First-principles data

Q: What does hybrid DFT (HSE06) give for CdF6MgRb2 [Fm-3m] ((001) plane strained biaxially by -2%)?
A: The volume is 15.0 Å³ per atom.

Q: What does DFT (r2SCAN) give for BaGe2Ru2 [Fddd] (at a pressure of 4.5 GPa)?
A: The a is 6.290 Å, the b-axis lattice constant is 10.47 Å, the cell parameter along the c axis is 12.59 Å, the ρ is 7.765 g/cm3, the average nearest-neighbor distance is 2.573 Å and the smallest first-neighbour distance of barium is 3.373 Å.

Measurements on AlRhU (P-62m) find a = 6.981, c = 4.006 Å (diffraction).
Q: What does DFT-PBEsol give for AlRhU [P-62m]?
A: The ρ is 11.37 g/cm3, the average nearest-neighbor distance is 2.694 Å, the a is 6.709 Å, the cell parameter along the c axis is 4.135 Å and the ⟨d⟩ from the Al site to its 4 NNs is 2.615 Å.

Task: estimate the DFT-PBEsol result for C3SiTaV [P3m1].
Answer: volume 11.8 Å³ per atom

Q: What does TM give for PtSe2Te2V [Cm] (uud spin arrangement)?
A: The calculated VBM–CBM gap is 0.00 eV.

Q: What does DFT (r2SCAN) give for tetragonal beta-Bi2O3 ((001) plane strained biaxially by +1%)?
A: The hole effective mass (harmonic mean over directions) is 2.165 m_0, the energy relative to the unstrained structure is 0.555 meV/atom and the mean in-plane stress σ_∥ (positive = tensile) is 0.834 GPa.

Q: What does hybrid DFT (HSE06) give for MgCd3O4 [Pmmm] (+3% biaxial strain in the (001) plane)?
A: The calculated VBM–CBM gap is 1.18 eV.

Task: estimate the PET-OMat-S (machine-learned potential) result for TaTiCu [P4/nmm].
Answer: lowest zone-center optical phonon frequency (negative if imaginary) 61.22 cm^-1

Task: estimate the DFT-PBEsol result for Bi2O2S3Sr2 [C2/m].
Answer: volume 22.2 Å³ per atom

Task: estimate the AM05 result for AuSnZr6 [Pm-3].
Answer: volume 20.8 Å³ per atom

Q: What does r2SCAN+SOC give for ZrB [Pnma]?
A: The electronic density of states near the Fermi level (within about 0.2 eV) is 0.574 states/eV per atom.

Q: What does DFT-PBEsol give for FePtRh [I4mm] (remark: not the ground state)?
A: The volume is 13.3 Å³ per atom.

Task: estimate the WC result for Ni7Ta [Fm-3m] (remark: doubtful).
Answer: spin polarisation of the electronic states near the Fermi level -20.95 % and largest atomic spin magnetic moment 0.293 Bohr magnetons

In the lab, unstrained RbF (Fm-3m) shows a band gap of 10.4 eV.
Task: estimate the HSE06@PBE result for rock-salt RbF [Fm-3m] (+2% uniaxial strain along [001], other dimensions held).
Answer: calculated min. direct gap 7.846 eV

Q: What does DFT-PBEsol give for AmBr3 [P63/m]?
A: The net spin moment is 1.50 μB per atom.

Q: What does DFT (r2SCAN) give for AgI3 [R-3m]?
A: The calculated VBM–CBM gap is 0.31 eV.

Task: estimate the BEEF-vdW result for As3B2BiIn2 [Fmm2] (remark: doubtful: it includes the strain energy of another functional's geometry).
Answer: formation enthalpy 0.33 eV atom⁻¹

Task: estimate the PET-OMat-S (machine-learned potential) result for AgBiInNi3 [P-6m2].
Answer: lowest zone-center optical phonon frequency (negative if imaginary) -58.50 cm^-1

Q: What does DFT (r2SCAN) give for LaAgSeSO8 [P3m1]?
A: The a is 5.356 Å, the cell parameter along the c axis is 7.612 Å, the ρ is 4.266 g/cm3 and the average nearest-neighbor distance is 1.717 Å.

Task: estimate the PET-OMAD-S+D3(BJ) (machine-learned potential) result for Cl6KRbSn [I-4].
Answer: elastic constant C44 9.21 GPa, Poisson's ratio from the Hill-averaged bulk and shear moduli 0.321, v_L (polycrystal) 3.017 km s⁻¹, S-wave velocity of the polycrystalline material 1.549 km s⁻¹ and Debye temperature from elastic wave velocities 174.5 K

Task: estimate the EV93 result for CaGeO8Se2 [R-3m].
Answer: m_e* 0.51 m_0

Q: What does SevenNet-l3i5 (machine-learned potential) give for GaNiTa [Cmcm]?
A: The lowest zone-center optical phonon frequency (negative if imaginary) is 60.62 cm^-1.

Task: estimate the hybrid DFT (HSE06) result for Al2MgO4 [Cmcm] ((001) plane strained biaxially by +1.2%).
Answer: calculated min. direct gap 6.962 eV

Task: estimate the hybrid DFT (HSE06) result for Al4Ga2N3P3 [Cm].
Answer: formation enthalpy -0.71 eV atom⁻¹

Task: estimate the DFT-PBEsol result for N4Nb3Ta [P21/m].
Answer: electronic density of states near the Fermi level (within about 0.4 eV) 0.387 states/eV per atom

Q: What does Stillinger-Weber (force field) give for Cd3HgS2Te2 [Pmm2]?
A: The lowest zone-center optical phonon frequency (negative if imaginary) is 50.26 cm^-1.

Task: estimate the OFR2 result for Sr3Ca3Sn10 [C2] (remark: doubtful: it includes the strain energy of another functional's geometry).
Answer: formation enthalpy -0.56 eV atom⁻¹

Q: What does DFT (LDA) give for Cl [Cmce] (remark: doubtful)?
A: The hole effective mass (harmonic mean over directions) is 8.775 m_0.

Q: What does DFT (LDA) give for Ag2Ge2U [I4/mmm]?
A: The net spin moment is 0.52 μB per atom.

Q: What does PET-OMat-S (machine-learned potential) give for Cu2Si2U [P4/nmm] (remark: without LO-TO splitting)?
A: The ω_max(Γ) is 362 cm^-1.

Q: What does DFT (r2SCAN) give for HfO4Sr2 [I4/mmm] (at a pressure of 15 GPa)?
A: The volume is 13.9 Å³ per atom.

Task: estimate the hybrid DFT (HSE06) result for Ga2TiZn [P4/mmm] (in the unit cell of MgTiGa2).
Answer: bulk modulus B 78 GPa